First-principles data

crystal	space group	system	expt.	method	remark	result
In₃BP₄	P4̄3m, No. 215	-	-	PBEsol	doubtful	mean clamped-ion dielectric constant 13.43; n_avg (long-wavelength limit, mean over directions) 3.664
zinc-blende ScN	F4̄3m, No. 216	-	ScN (Fm-3m): electronic permittivity 8.3 (film, spectroscopic ellipsometry)	PBEsol	-	mean clamped-ion dielectric constant 6.751
ScAlN₂	P3m1, No. 156	-	-	LDA	-	mean clamped-ion dielectric constant 5.943; n_avg (long-wavelength limit, mean over directions) 2.438; Δn (n_e − n_o) -0.004
LiAgIn₂Te₄	I4̄, No. 82	-	-	PBEsol	doubtful	mean clamped-ion dielectric constant 9.284
GaN	P6₃/mmc, No. 194	-	GaN (P63mc): electronic permittivity 5.2; GaN (hexagonal, P63mc): refractive index 2.33 (at 1240 nm, at 1 eV)	PBEsol	-	mean clamped-ion dielectric constant 8.450; n_avg (long-wavelength limit, mean over directions) 2.907; Δn (n_e − n_o) 0.113
rock-salt CsCl	Fm-3m	-	refractive index 1.543 (rock-salt, at 486 nm, high-temperature phase); CsCl (Pm-3m): electronic permittivity 2.6	PBE	-	mean clamped-ion dielectric constant 2.364; n_avg (long-wavelength limit, mean over directions) 1.538; Δn (n_e − n_o) 0.000
PbCdS₂	R3̄m, No. 166	-	-	PBEsol	doubtful	mean clamped-ion dielectric constant 12.80; n_avg (long-wavelength limit, mean over directions) 3.578
PbSi₃C₄	P3m1, No. 156	-	-	PBE	doubtful	mean clamped-ion dielectric constant 8.863
ZrSe₂	P4₂/nmc, No. 137	-	-	r2SCAN	doubtful	mean clamped-ion dielectric constant 14.85; n_avg (long-wavelength limit, mean over directions) 3.853
3C-SiC	F4̄3m, No. 216	(111) plane strained biaxially by -2%	unstrained SiC (3C, F-43m): electronic permittivity 6.52 (index squared extrapolated to zero photon energy, refractive index extrapolation); unstrained SiC (cubic, F-43m): refractive index 2.65 (at 589 nm); unstrained SiC (hexagonal (synthetic moissanite), P63mc): size of the birefringence 0.043 (single crystal, at 589 nm)	LDA	-	mean clamped-ion dielectric constant 6.892; n_avg (long-wavelength limit, mean over directions) 2.625; Δn (n_e − n_o) 0.034
CaI₂	Pnnm, No. 58	-	CaI2 (P-3m1): refractive index 1.8 (at 410 nm)	LDA	-	mean clamped-ion dielectric constant 4.044; n_avg (long-wavelength limit, mean over directions) 2.011
K₂TaBiO₆	Fm3̄m, No. 225	using the K₂TaNbO₆ cell parameters	-	PBEsol	-	mean clamped-ion dielectric constant 5.187; n_avg (long-wavelength limit, mean over directions) 2.277; Δn (n_e − n_o) 0.000
beta-NaS	-	(112̄0) plane strained biaxially by +1.5%	-	PBEsol	doubtful	mean clamped-ion dielectric constant 4.260; n_avg (long-wavelength limit, mean over directions) 2.064
wurtzite AlSb	P63mc	-	AlSb (F-43m): electronic permittivity 10.2 (optical dielectric constant)	PBEsol	doubtful	mean clamped-ion dielectric constant 11.70
Rb₂ZrCl₆	Fm3̄m, No. 225	using the Cs₂ZrCl₆ cell parameters	-	PBEsol	-	mean clamped-ion dielectric constant 2.634; n_avg (long-wavelength limit, mean over directions) 1.623; Δn (n_e − n_o) 0.000
In2ScAlN4	P3m1	-	-	PBE	doubtful	mean clamped-ion dielectric constant 7.085